We ran GW (G0W0 from r²SCAN) on GaBNAs in P-6m2 (+1% biaxial strain in the (0001) plane) and found that its calculated minimum vertical band gap is 0.615 eV.
We ran M06-2X on rhombohedral K$_2$FCl in R$\bar{3}$m and found that its calculated minimum vertical band gap is 8.159 eV.
We ran vdW-DF-cx on monoclinic Ba$_2$SrPbPt$_2$O$_6$ in Cm ((010) in-plane biaxial strain of +0.8%) and found that its calculated minimum vertical band gap is 0.974 eV.
When BaCaAsF in P4/nmm is calculated with r²SCAN, the calculated minimum vertical band gap is 2.050 eV.
We ran HSE on Al3P2Sb in P3m1 (-2.4% uniaxial strain along [11-20], other dimensions held) and found that its calculated minimum vertical band gap is 1.396 eV.
We ran HSE on hexagonal scandium aluminum nitride ScAl$_2$N$_3$ in P$\bar{6}$m2 ([1$\bar{1}$00] axis strained uniaxially by -1.5%) and found that its calculated minimum vertical band gap is 3.749 eV, its strain energy E$_s$ is 1.371 meV per atom and its tension-positive uniaxial stress is -2.498 GPa.
We ran HISS on monoclinic calcium magnesium potassium iodide CaMgK$_2$I$_6$ in Pm and found that its calculated minimum vertical band gap is 4.299 eV.
We ran vdW-DF3-opt2 on tetragonal ordered Ge$_{0.375}$Si$_{0.625}$ in I$\bar{4}$2m and found that its calculated minimum vertical band gap is 0.618 eV.
When CaSe3 in Aea2 (on the lattice of CaS3) is calculated with HSE, the calculated minimum vertical band gap is 0.728 eV.
We ran HSE on orthorhombic Ta$_3$Mn$_3$Ir$_3$Al$_2$Tl in Imm2 and found that its calculated minimum vertical band gap is 1.458 eV.
We ran r²SCAN0 on Ba4AsBiO in I4mm (on the lattice of Ba4SbBiO) and found that its calculated minimum vertical band gap is 2.110 eV.
When CsRbLi2Se2 in P4mm is calculated with GW (G0W0 from HSE06), the calculated minimum vertical band gap is 4.252 eV.
When monoclinic ordered Ga$_{0.6}$In$_{0.4}$P$_{0.8}$Sb$_{0.2}$ in Cm is calculated with HSE03, the calculated minimum vertical band gap is 1.196 eV and the direction-averaged hole mass m$_h$ (harmonic mean) is 0.173 mₑ.
We ran r²SCAN on trigonal lead zinc telluride PbZnTe$_2$ in P3m1 and found that its calculated minimum vertical band gap is 0.521 eV.
We ran HSE12 on rhombohedral Pb$_7$S$_2$Se$_2$Te$_3$ in R$\bar{3}$m and found that its calculated minimum vertical band gap is 1.097 eV.
As measured, AgGaSe2 (I-42d) has a band gap of 1.8 eV. When chalcopyrite silver gallium selenide is calculated with B3PW91, the calculated minimum vertical band gap is 1.625 eV.
In the lab, unstrained BaF2 (Fm-3m) shows a smallest direct gap of 11.0 eV (far-UV reflectance). When fluorite-type barium fluoride ((110) in-plane biaxial strain of -0.8%) is calculated with DD-PBE0, the calculated minimum vertical band gap is 11.52 eV.
We ran DFT-LDA on Ag2ZnSiS3Se in Cm and found that its calculated minimum vertical band gap is 0.955 eV.
When Bi2S3 (Pnma) is measured, the smallest direct gap is 1.7 eV (electrodeposited film). We ran HSE06+D3(BJ) on orthorhombic bismuth sulfide ([001] axis strained uniaxially by -1.6%) and found that its calculated minimum vertical band gap is 1.863 eV, its strain energy E$_s$ is 1.236 meV per atom and its tension-positive uniaxial stress is -1.062 GPa.
We ran HSE on monoclinic MgZn$_5$SSe$_5$ in Pm and found that its calculated minimum vertical band gap is 2.651 eV.
When stannite BeCu$_2$SnSe$_4$ is calculated with HSE, the calculated minimum vertical band gap is 0.708 eV.
We ran HSE on TlCu3S2 in P-3m1 (on the lattice of KCu3S2) and found that its calculated minimum vertical band gap is 1.808 eV.
In the lab, ScCuO2 (R-3m) shows an optical gap of 3.88 eV (3-layer polytype, powder, UV-vis absorption spectra). When delafossite ScCuO2 in R-3m is calculated with vdW-DF3-opt1, the calculated minimum vertical band gap is 2.235 eV.
When monoclinic ordered YAgSe$_{1.5}$S$_{0.5}$ in Cm (under 2 GPa pressure) is calculated with HISS, the calculated minimum vertical band gap is 3.022 eV.
We ran M06 on tetragonal Bi$_3$O$_4$Br in P4/mmm and found that its calculated minimum vertical band gap is 3.341 eV and its median optical excitation energy is 7.819 eV.
We ran HSE on orthorhombic KAlSeTe in I2$_1$2$_1$2$_1$ (constrained to the AgAlSeTe lattice) and found that its calculated minimum vertical band gap is 3.107 eV.
We ran TASK on orthorhombic Cd$_2$HgSTe$_2$ in Imm2 and found that its calculated minimum vertical band gap is 1.109 eV.
When tetragonal TaAsO$_5$ in P4/nmm ([110] axis strained uniaxially by -2.4%) is calculated with DSH, the calculated minimum vertical band gap is 7.549 eV.
We ran vdW-DF-cx on ScInO2 in P63/mmc and found that its calculated minimum vertical band gap is 0.802 eV.
We ran DFT-LDA on rhombohedral Ca$_2$BN$_2$H in R$\bar{3}$m and found that its calculated minimum vertical band gap is 3.177 eV.
We ran BEEF-vdW on tetragonal ordered Sc$_{0.5}$In$_{0.25}$Al$_{0.25}$N in P4mm and found that its calculated minimum vertical band gap is 0.553 eV.
When rhombohedral ScInSb$_2$S$_6$ in R3m (+3% biaxial (0001) strain at constant perpendicular cell length) is calculated with HSE, the calculated minimum vertical band gap is 1.235 eV.